We ran r²SCAN+U on perovskite calcium ferrate(IV) (Pnma, #62) and found that its elastic shear modulus is 88.8 GPa and its tensile modulus is 227 GPa. We ran DFT (r2SCAN) on LiLaO2 (Cmcm) and found that its average volume per atom is 14.0 Å^3/atom. When YMn2H6 (F-43m) is calculated with DFT (r2SCAN), the ΔH_f is -0.38 eV atom⁻¹. When IrSn2 (Fm-3m, #225) is calculated with DFT-PBE, the elastic shear modulus is 31 GPa and the tensile modulus is 85 GPa. We ran DFT-PBE on LiSn (P2/m, #10) and found that its average volume per atom is 20.9 Å^3/atom. Experiment gives LiSn (P2/m) a volume of 20.53 Å³/atom (diffraction). When Rb3Cr(O2)4 (I-42m, #121) is calculated with PBEsol+DMFT at 600 K, the magnetic-ion contribution to the states at the poorer edge of that gap is 81 %. We ran r²SCANh on K2NiF4-type barium orthoplumbate and found that its average volume per atom is 17.6 Å^3/atom. As measured, Ba2PbO4 (I4/mmm) has a volume of 17.53 Å³/atom (diffraction). We ran DFT (r2SCAN) on Ba6Ni5O15 (R32, #155) and found that its average volume per atom is 13.9 Å^3/atom. We ran r²SCAN+rVV10 on chalcopyrite magnesium silicon phosphide and found that its ΔH_f is -0.52 eV atom⁻¹. When CsPaTe3 (P6_3/mmc, #194) is calculated with hybrid DFT (HSE06), the theoretical bandgap energy is 0.27 eV. We ran an optimally tuned hybrid on KSc(SO4)2 (P-3) and found that its theoretical bandgap energy is 9.34 eV. We ran r²SCAN+rVV10 on Cd3Te2Cl2 (I213) and found that its density ρ is 5.55 g/cm3, its ΔE vs. competing phases is 73 meV/atom and its cohesive energy (E_coh) is 2.49 eV atom⁻¹. When CrVI4 (Imma, #74) is calculated with hybrid DFT (HSE06), the theoretical bandgap energy is 1.54 eV. When NaW2N3 (R3m, #160) is calculated with DFT (r2SCAN), the density ρ is 11.29 g/cm3, the ΔE vs. competing phases is -92 meV/atom, the cohesive energy (E_coh) is 5.87 eV atom⁻¹ and the electronic DOS g(E_F) is 0.13 per eV per atom. We ran DFT (r2SCAN) on Hf2Ru6B (Fm-3m, #225) and found that its ΔH_f is -0.41 eV atom⁻¹. When Cs4AuSbCl10 (Cmmm) is calculated with r²SCAN+rVV10, the density ρ is 3.69 g/cm3, the ΔE vs. competing phases is 27 meV/atom and the cohesive energy (E_coh) is 3.06 eV atom⁻¹. When TiFeAs (P4/nmm) is calculated with DFT (r2SCAN), the ΔH_f is -0.68 eV atom⁻¹. We ran rev-vdW-DF2 on rubidium chlorate (RbClO3) (R3m, #160) and found that its density ρ is 3.27 g/cm3. Measurements on RbClO3 (R3m) find a density of 3.19 g/cm³ (hexagonal). When magnesium pyrosulfate (MgS2O7) (Imm2, #44) is calculated with hybrid DFT (HSE06), the ΔH_f is -1.68 eV atom⁻¹. When LiBaAsP6 (P21/m) is calculated with DFT (r2SCAN), the theoretical bandgap energy is 1.82 eV. We ran rVV10 on SiHBr3·H2O (P1, #1) and found that its ΔH_f is -0.69 eV atom⁻¹. When CaHfAu2Ge2 (P-4m2, #115) is calculated with DFT-PBE, the magnetization M is 0.00 μB per atom. When Ba2VSi2O8 (P4bm) is calculated with r²SCAN+U (remark: the magnetic order is undecided), the magnetization M is 0.00 μB per atom. When tetragonal thallium indium diselenide is calculated with DD-r²SCANH with spin-orbit coupling, the theoretical bandgap energy is 1.34 eV. In experiments on it, the band gap is 1.18 eV (300 K, optical absorption edge). We ran DFT (r2SCAN) on NaLi2TaO4 (Pmn2_1, #31) and found that its ΔH_f is -2.59 eV atom⁻¹. We ran DFT-PBE on Sc2MnGa6 (Fm-3m) and found that its ΔH_f is -0.39 eV atom⁻¹. When MnGa2Cl8 (C2/m, #12) is calculated with r²SCAN+U+rVV10, the largest local moment is 4.50 Bohr magnetons, the magnetisation μ_0M is 0.00 T and the ferromagnetic stabilization energy relative to the lowest competing magnetic order is -1 meV per magnetic atom. When LuY(BO3)2 (P2_1, #4) is calculated with DFT-PBE, the average volume per atom is 11.8 Å^3/atom. We ran r²SCAN+rVV10 on Cu2FeI4 (I-42m, #121) and found that its magnetization M is 0.00 μB per atom. When Ag2CoF7 (P-1, #2) is calculated with r²SCAN+U, the density ρ is 3.81 g/cm3 and the ΔE vs. competing phases is 59 meV/atom. We ran r²SCAN+rVV10, harmonic on NaNbOBr4 (P1, #1) and found that its minimum optical phonon frequency at q = 0 (r2SCAN, imaginary given as negative) is 53 cm⁻¹, its highest zone-centre mode frequency from r²SCAN, neglecting LO–TO splitting is 686 cm⁻¹, its r2SCAN imaginary soft-mode frequency (most negative value, 0 if none) is 0 cm⁻¹, its upper limit of the r2SCAN phonon spectrum is 916 cm⁻¹, its average phonon frequency (r2SCAN) is 173 cm⁻¹ and its upper edge divided by lower edge of the lowest-frequency gap in the r2SCAN phonon spectrum (set to 1 without a gap) is 1.05. When iron tetrafluoride (FeF4) (Fdd2, #43) is calculated with r²SCAN+U+rVV10, the average volume per atom is 11.6 Å^3/atom.